PBE gives an Al substitutional on Ge in GeSb$_{2}$Te$_{4}$ [R3m] (substituted fraction x = 1/4) a calculated HOMO-LUMO gap of 0.000 eV.
In the lab, PtSe2 (1T monolayer, P-3m1) shows a band gap of 2.0 eV (monolayer, film, 77 K, scanning tunnelling spectroscopy). LDA gives a two-dimensional (2D) nanosheet of 1T-PtSe$_{2}$ [P$\bar{3}$m1] (4-layer stack) a calculated E$_{g}$ of 0.00 eV.
In experiments on MgO (Fm-3m), the mean surface energy is 1 J/m² (298 K). vdW-DF-C09 gives the (11$\bar{2}$0) wurtzite MgO surface (film thickness 5.0 Å) (remark: doubtful: it includes the strain energy of another functional's geometry) a surface energy per unit area of 1.72 J m⁻².
In experiments on bulk ZnO (wurtzite, P63mc), the band gap is 3.37 eV (bulk). PBEsol gives the (001) surface of rock-salt ZnO [Fm-3m] (4.3 Å film) a calculated E$_{g}$ of 0.79 eV.